Computed values

tin antimonide (Pmna) was studied in DFT-HSE06, where its theoretical energy gap equals 0.0 eV. Measurements on SnSb (alloy, R-3m) find a band gap of 0 eV (metallic, no gap). Within rev-vdW-DF2, Sn3SeTe5 (P3m1) is found to have a mean atomic volume of 30 A^3/atom. Within r2SCAN+rVV10, NaCdF3 (Pm-3m) is found to have a median optical transition energy of 12.08 eV. Within MS-PBEl, VRhCoNi (Pmmm) (remark: doubtful) is found to have an electronic DOS in a window of about ±0.2 eV centered on the Fermi energy of 0.439 states/eV per atom, an average electron speed at the Fermi level of 3.613 10⁵ m/s, a spin polarization around the Fermi energy of -58.63 % and a largest single-site spin moment (m_max) of 1.274 μB. Within HSE12, HfNbTaTiC4 (P-1) (-0.8% biaxial strain in the (100) plane) is found to have an electronic DOS in a window of about ±0.4 eV centered on the Fermi energy of 0.213 states/eV per atom. Within MACE-MPA-0 (machine-learned potential), CaMgGa2Al (I-4m2) (remark: without LO-TO splitting) is found to have a maximum zone-center phonon frequency (no LO-TO splitting) of 247 cm^-1. Within DFT-r2SCAN, CaNiPH (P63mc) is found to have an electronic DOS in a window of about ±0.2 eV centered on the Fermi energy of 0.776 states/eV per atom. In4Ga3AlAs8 (P-4m2) was studied in TASK (remark: doubtful), where its spectral reflectance at 589 nm equals 29.99 %, its 589 nm refractive index equals 3.395, its extinction coefficient κ (λ = 589 nm) equals 0.284 and its 193 nm refractive index equals 1.681. Within EAM (force field), Ti2TaMo5 (P42/mmc) is found to have a Voigt–Reuss–Hill shear modulus of 94.71 GPa, a modulus of elasticity (Hill average) of 246.8 GPa, a Γ-point frequency of the computational cell's topmost phonon branch of 298.3 cm^-1, a total-energy difference E − E(ordered I4/mmm) of -8.567 meV/atom, a Poisson's ratio (Voigt–Reuss–Hill average) of 0.303 and a polycrystalline longitudinal sound velocity of 5.887 km/s. Within HISS+SOC, ScTa2Al4 (I4/mmm) is found to have a theoretical energy gap of 0.0 eV. Within PBEsol+D3(BJ), CaClI (C2/m) is found to have an incompressibility of 22 GPa. gold trichloride (P21/c) was studied in PBEsol+D3(BJ), where its theoretical smallest valence-to-conduction band gap at the same k-point equals 1.108 eV.